monoclinic CuTe₂Cl in P2₁/c, monoclinic, nanosheet, 2-layer stack / PET-OMat-S+D3(BJ) (machine-learned potential) / cleavage energy Ecl 0.47 J/m^2
tetragonal PdAu₂(001) surface in I4/mmm, tetragonal, 17.8 Å thick film / PET-MAD-S 1.6 (machine-learned potential) / surface formation energy 1.08 J/m^2
wurtzite InP / DFT-PBE / theoretical Eg 0.50 eV; vs observed: InP (P63mc): band gap 1.42 eV (nanostructure, 300 K, photoluminescence)
rhombohedral MgZn₅O₆ in R3, rhombohedral / PBE0@PBE / theoretical maximum gap around the Fermi energy 3.614 eV / theoretical E_gap (HOMO-LUMO) 3.614 eV
rock-salt SrTe in Fm-3m, (110) surface, 9.4 Å film / DFT-PBEsol / ionization potential 4.26 eV
zircon-type HfSiO₄(110) surface, 9.3 Å thick film / DFT-PBEsol / ionization potential 7.93 eV
beta-Sn₃N₄(0001) surface, 3.5 Å thick film / DFT-PBE / E_vac − E_CBM 4.91 eV
Ga4PN3 in P-43m, Si substituting for N, 1 in 12 / DFT-PBE (remark: doubtful: the moment doesn't fit the electron count, so bands are partly filled on this k-mesh) / net spin magnetic moment per cell 0.625 Bohr magnetons / largest on-site spin moment 0.107 Bohr magnetons
NaSc3HgAs4 in P-43m / revTPSS / theoretical Eg 0.69 eV
monoclinic HfZr₂SnS₈ in Cm, monoclinic, nanosheet, 2-layer stack / r2SCAN+D3(BJ) / cleavage energy Ecl 0.33 J/m^2
hexagonal CrNbC₂(112̄0) surface in P6̄m2, hexagonal, 4.4 Å thick film / DFT-r2SCAN (remark: doubtful) / workfunction 3.99 eV
Pb2ZrTiO6 in P4mm / HSEsol / theoretical Eg 2.93 eV